SevenNet-0 (machine-learned potential) run on Pb4Zn2Se3Te3 (space group C2/m), at 6 GPa finished: volume per atom = 26 A^3/atom
r²SCAN run on IrWO4 (space group I41md, #109), uniaxial strain ∥ [100]: -1.6% finished: volume per atom = 11 A^3/atom
GGA-PBEsol run on Li2MoF6 (space group P312), -1.5% biaxial strain in the (0001) plane finished: volume per atom = 11 A^3/atom [expt.: unstrained Li2MoF6 (P42/mnm): volume = 11.21 Å³/atom (diffraction)]
GGA-PBEsol run on Zr2MoGe6 (space group C222, #21) finished: volume per atom = 17 A^3/atom
r²SCAN run on InFeGaF6 (space group C2, #5), moments aligned in the same direction finished: volume per atom = 16 A^3/atom
HSE run on Sc2PdSi2 (space group C2/m) finished: volume per atom = 17 A^3/atom
SevenNet-0 (machine-learned potential) run on Ir2Sn (space group Pnma, #62) finished: volume per atom = 16 A^3/atom
PET-MAD-S 1.6 (machine-learned potential) run on TiTa2Mo (space group P42/mmc) finished: volume per atom = 17 A^3/atom
MACE-MPA-0 (machine-learned potential) run on Pb7In3O2 (space group Cmmm) finished: volume per atom = 27 A^3/atom
GGA-PBEsol run on RuNi3Pt2 (space group P3m1, #156) finished: volume per atom = 13 A^3/atom
r²SCAN run on Hf4Pt3Ag (space group Pm, #6) finished: volume per atom = 19 A^3/atom
r²SCAN run on MgMoN2 (space group P63/mmc, #194), uniaxial strain ∥ [11-20]: +1% finished: volume per atom = 10 A^3/atom [expt.: unstrained MgMoN2 (P63/mmc): volume = 9.68 Å³/atom (298 K, diffraction)]
r²SCAN run on TiPt6Ge6 (space group P6/mmm, #191) finished: volume per atom = 17 A^3/atom
PET-OMat-S (machine-learned potential) run on 14H-SiC (space group P3m1) finished: volume per atom = 10 A^3/atom [expt.: volume = 10.35 Å³/atom (diffraction)]
r²SCAN run on zeta′-Au5Sn, (0001) in-plane biaxial strain of +1.5% finished: volume per atom = 19 A^3/atom [expt.: unstrained Au5Sn (R32): volume = 17.88 Å³/atom (diffraction)]
r²SCAN+D3(BJ)-ATM run on C12H4Cl4S4 (space group P21/c, #14) finished: volume per atom = 15 A^3/atom [expt.: volume = 14.94 Å³/atom (123 K, diffraction)]